## orthorhombic Ga₅NiPdSr (No. 44), (010)-oriented surface, 10.7 Å film
PBEsol results
calculated E_g: 0.00 eV

## tetragonal In₁₂AgMg₃ (No. 123)
r2SCAN results
E_form: -0.04 eV atom⁻¹

## tetragonal Zn₃Ni₄Ge (No. 139), (100)-oriented surface, 5.7 Å film
MACE-MPA-0 (machine-learned potential) results
surface energy γ: 1.30 J/m^2

## Cr₂W₆V₃, (110)-oriented film, about 8 Å thick (on the ordered crystal's own axes), with Mn for the outermost Cr
PBEsol results
electronic DOS in a window of about ±0.2 eV centered on the Fermi energy: 0.878 states/eV per atom
spin polarization near the Fermi level: 5.11 %
largest local spin magnetic moment μ_spin: 2.662 μ_B

## orthorhombic PdCrAs (No. 62), (001)-oriented surface, 11.3 Å film
HSE06 results
remark: doubtful: it includes the strain energy of another functional's geometry
surface energy γ: 1.17 J/m^2

## Hf2Zr2SiC2 (Cmcm)
HSE06 results
electronic DOS in a window of about ±0.4 eV centered on the Fermi energy: 0.331 states/eV per atom
mixing energy relative to Zr₄SiC₂ and Hf₄SiC₂ in the Cmcm structure: 15.83 meV atom⁻¹

## monoclinic Ni₃Co (No. 12)
r2SCAN results
magnetic moment per atom: 0.97 Bohr magnetons per atom
experimental value: Ni3Co (Fm-3m): saturation moment per atom = 0.9 μB (extrapolated to 0 K and infinite field, magnetic induction)

## monoclinic KCsO₂ (No. 15), Ba substituting for K, 1 in 8
r2SCAN results
energy of substitution: -0.30 eV

## trigonal HgCd₅Se₃Te₃ (No. 156), neutral Te vacancy (site 3 of 3), 36-atom cell
HSE06 results
average outward movement of the atoms coordinating the defect site: -0.545 Å
maximum host-atom displacement Δr_max: 0.930 Å

## monoclinic CdSbO₂Cl (No. 11), (110)-oriented surface, 13.2 Å film
HSE06 results
avg. NN distance r_NN: 2.163 Å
slab thickness d between the centres of the outermost atoms: 12.41 Å
minimum interatomic distance: 1.949 Å

## monoclinic KTaO₃ (potassium tantalate) (No. 15), (110)-oriented surface, 7.8 Å film
HLE17 results
calculated E_g: 3.49 eV
experimental value: bulk KTaO3 (perovskite, Pm-3m): band gap = 3.6 eV

## cubic Cu₂YMg (No. 225), (110)-oriented surface, 4.6 Å film
r2SCAN results
remark: doubtful
electronic DOS in a window of about ±0.2 eV centered on the Fermi energy: 0.994 states/eV per atom

## tetragonal Zn₂CuTi₃ (No. 123), (110)-oriented surface, 5.9 Å film
N12 results
remark: doubtful: it includes the strain energy of another functional's geometry
surface energy γ: 1.89 J/m^2

## tetragonal PdSr₂ (No. 140), (100)-oriented surface, 11.1 Å film
HISS results
electronic DOS in a window of about ±0.2 eV centered on the Fermi energy: 0.429 states/eV per atom

## chalcopyrite ZnSnP2 (I-42d)
HISS results
calculated largest eigenvalue gap in the neighborhood of the Fermi level: 2.233 eV
calculated HOMO-LUMO energy gap ΔE_HL: 2.233 eV
experimental value: band gap = 1.67 eV (295 K, band-to-band photoluminescence)

## tetragonal AgNbHf (No. 129)
r2SCAN+D3(BJ)-ATM+SOC results
electronic DOS in a window of about ±0.2 eV centered on the Fermi energy: 0.759 states/eV per atom